Simulation summary

HSE06@PBE gives a neutral Ga-on-B antisite defect (site 1 of 2) in ordered Ga0.5Al1.5BN3 (space group Cm) (supercell of 36 atoms) a calculated width of the largest electronic gap close to E_F of 5.270 eV and a calculated highest occupied to lowest unoccupied eigenvalue gap of 5.270 eV.
PET-OMat-S (machine-learned potential) predicts that As replacing C (next to 4 Si) in WSiC2 (space group P3m1) (-0.5% biaxial strain in the (0001) plane (indexed on the ordered cell), 1 in 16) has an energy of substitution of 2.48 eV.
PBE gives a RuCoAl2(001) slab (space group P2_1) (film thickness 4.7 Å) an electronic DOS in a window of about ±0.2 eV centered on the Fermi energy of 1.138 states/eV per atom.
PBEsol gives the neutral H interstitial in β-tin Si (space group I4_1/amd) (supercell of 32 atoms) (remark: doubtful: the k-mesh, or the interpolation on it, may be too coarse) an electronic DOS in a window of about ±0.4 eV centered on the Fermi energy of 0.385 states/eV per atom.
EAM (force field) predicts that TiAg3 (space group Imm2) has a θ_D from elastic constants of 249.8 K.
MACE-MPA-0+D3(BJ) (machine-learned potential) predicts that SiGeN2O (space group P2_1) has a B_0 of 87 GPa.
r2SCAN+D3(BJ)-ATM gives ordered Hf0.25Zr0.5Ti0.25O2 (space group I-4) a calculated width of the largest electronic gap close to E_F of 3.870 eV and a calculated highest occupied to lowest unoccupied eigenvalue gap of 3.870 eV.
AM05 predicts that an Ag2In3(0001) slab (space group P-3m1) (film thickness 11.7 Å) (remark: doubtful: it includes the strain energy of another functional's geometry) has a surface energy of 0.49 J/m².
GLLB-SC predicts that GeSn5N8 (space group Pm) (remark: doubtful) has a directionally averaged hole effective mass (harmonic mean) of 2.435 m_0.
PBE gives ordered In0.5Ga0.5N (space group Pm) a calculated E_gap of 0.23 eV. As measured, In0.5Ga0.5N (alloy, wurtzite, P63mc) has a band gap of 1.75 eV (film, 295 K, optical absorption).
WC gives a neutral Ba interstitial in beta-BaFe2S4 (space group I4/m) (28-site supercell, all Δμ = 0 relative to the elemental phases) (remark: doubtful: it includes the strain energy of another functional's geometry) a defect formation enthalpy ΔH_f of -1.78 eV.
revTPSS predicts that Sr4Pt3AuAs4 (space group Pmm2) (remark: doubtful) has an electronic DOS in a window of about ±0.4 eV centered on the Fermi energy of 0.413 states/eV per atom.
PBEsol predicts that In replacing Zn (site 1 of 4) in ordered ZnS0.75Se0.25 (space group Pm) (dopant: In, 12.5%) has a calculated width of the largest electronic gap close to E_F of 1.123 eV and a calculated highest occupied to lowest unoccupied eigenvalue gap of 0.000 eV.
PBEsol predicts that a SnGeSi(11-20) slab (space group P3m1) (d_slab = 6.2 Å, hydrogen termination) has an electron affinity of 3.40 eV.
PBE+D3(BJ) gives La replacing Sr in a sheet of Sr2CuO2I2 (dopant: La, 25%) a WF of 4.37 eV.
LDA (VWN) gives a (111) film of LiZn (≈14-Å-thick layer) an electronic DOS in a window of about ±0.2 eV centered on the Fermi energy of 0.407 states/eV per atom.